First-principles data

formula & symmetry & case & theory & remark & result & experiment \\
\hline
Sc$_2$InYN$_4$ & P2/m & - & DFT (r2SCAN) & - & elastic Debye temperature 667.8 K & - \\
ScBi$_2$SbS$_6$ & P1 & under uniaxial strain of +2.4% in the [001] direction, other dimensions fixed & DFT (PBEsol) & - & energy relative to the unstrained cell 3.151 meV/atom; uniaxial stress, positive in tension 1.622 GPa & - \\
Mg$_3$ZnSi$_4$As$_8$ & P1 & - & DFT (LDA) & - & hole mass (harmonic mean over directions) 0.231 m_e & - \\
Pb$_2$AlNbO$_6$ & Fm$\bar{3}$m & - & DFT (PBEsol) & - & formation energy -2.26 eV per atom & - \\
MoMnFeAl & P4mm & +2.4% equibiaxial strain in (100) & MACE-MPA-0 (machine-learned potential) & - & volume 13.1 Å³ per atom & - \\
SrCo$_2$Pb$_2$ & I4/mmm & fixed SrCo$_2$Sn$_2$ cell & SevenNet-0 (machine-learned potential) & doubtful: it relaxed to a cell whose proportions differ from the given one's by over 8%; without LO-TO splitting & highest zone-center phonon frequency 200 cm⁻¹ & - \\
La$_2$Ge$_2$Se & R$\bar{3}$m & sheared by +2.25% between the [0001] and [11$\bar{2}$0] axes & DFT (LDA) & - & lowest optical phonon at the zone centre (negative if imaginary) 93.23 cm⁻¹ & - \\
NaAgCdGeO$_4$ & I$\bar{4}$ & fixed NaAgCdPbO$_4$ cell & DFT (r2SCAN) & without LO-TO splitting & highest zone-center phonon frequency 665 cm⁻¹ & - \\
sphalerite zinc telluride & - & sheared by +2.25% between the [001] and [110] axes & DFT (r2SCAN) & without LO-TO splitting & highest zone-center phonon frequency 178 cm⁻¹ & unstrained ZnTe (zinc blende, F-43m): highest zone-centre phonon 177 cm⁻¹ (single crystal, 300 K, off-resonance Raman) \\
FeRhCoSi & F$\bar{4}$3m & under uniaxial strain of +2% in the [001] direction, other dimensions fixed & DFT (LDA) & - & net magnetic moment 1.14 μB per atom & - \\
Ni$_7$Al & I4/mmm & - & MS-B86bl & doubtful: it includes the strain energy of another functional's geometry & formation energy -0.22 eV per atom & - \\
B$_6$Si & R$\bar{3}$m & - & DFT (LDA) & - & calculated band gap 0.00 eV & B6Si (Pnnm): band gap 0.5 eV (approximate) \\